Formula, Symmetry, Case, Method, Result, experiment
Cd5S3Te2, Imm2, -0.75% equibiaxial strain in (010), HSE06, computed lowest direct bandgap 1.107 eV; energy relative to the unstrained structure 1.279 meV atom⁻¹; mean in-plane stress σ∥ (positive = tensile) -0.618 GPa, -
double perovskite LiLa2TaO6, -, -, TASK, computed lowest direct bandgap 5.201 eV, -
Ruddlesden-Popper K3Zn2F7, -, -, evGW@r²SCAN, computed lowest direct bandgap 11.31 eV; median of the optical transition energies 21.95 eV, -
Cu4Sc4Se7S, Imm2, -, AK13, computed lowest direct bandgap 1.761 eV, -
C28Cl14O6, P21/c, -, r²SCAN+D3(BJ), computed lowest direct bandgap 0.831 eV, -
chlorine, Cmce, P = 6 GPa, GW (G0W0 from HSE06), computed lowest direct bandgap 5.769 eV, -
C22H14N2, P21/c, P = 4 GPa, optB86b-vdW, computed lowest direct bandgap 1.991 eV, -
Cu2CdCl4, I-42m, lattice parameters set to Cu2ZnCl4 values, mTASK, computed lowest direct bandgap 2.219 eV, -
wurtzite ZnSe, P63mc, -2.25% uniaxial strain along [1-100], MGGAC, computed lowest direct bandgap 2.629 eV, "unstrained ZnSe (wurtzite, P63mc): band gap = 2.8 eV (300 K, direct)"
PbHg2MgTe4, R3m, -, HSE06, computed lowest direct bandgap 0.826 eV, -
LuHBrI, P3m1, -, r²SCAN+rVV10, computed lowest direct bandgap 3.718 eV, -
Sc2S2Te, Immm, -, HSE06, computed lowest direct bandgap 2.175 eV, -
Tl2Ni3Se4, Fmmm, [010]–[100] shear strain: +3.6%, HSE12, computed lowest direct bandgap 1.387 eV, -
Ga4B3N7, R3m, -, HSEsol, computed lowest direct bandgap 4.023 eV; mh* (harmonic average over directions) 0.545 mₑ, -
Al2TeS4, C2/m, [010]–[100] shear strain: +3%, GLLB-SC, computed lowest direct bandgap 2.878 eV, -
RbYIn2Cl6, R3, -, r²SCAN+rVV10, computed lowest direct bandgap 4.159 eV, -
Ba3AsClBr2, P4/mmm, on the lattice of Sr3AsClBr2, revPBE0, computed lowest direct bandgap 1.822 eV, -
Mg2CdZnTe4, I-42m, -1% equibiaxial strain in (001), r2SCAN, computed lowest direct bandgap 2.132 eV, -
tantalum dioxide, P21/c, -, HSE06, computed lowest direct bandgap 1.374 eV, "TaO2 (P42/mnm): band gap = 0.3 eV (film, spectroscopic ellipsometry)"
Na2SiMoN4, I-4, +1.5% equibiaxial strain in (001), PBEsol, computed lowest direct bandgap 2.531 eV, -
In7P3As3Sb, Imm2, [100]–[001] shear strain: +1.12%, GW (G0W0 from r²SCAN), computed lowest direct bandgap 0.482 eV, -
Li8ZrSnO8, Amm2, -, HSE06, computed lowest direct bandgap 5.085 eV, -
Sb3TeS2, P-3m1, -, HSE06+D3(BJ), computed lowest direct bandgap 0.572 eV, -
spinel zinc gallate, Fd-3m, +1.5% equibiaxial strain in (001), LDA, computed lowest direct bandgap 2.575 eV, -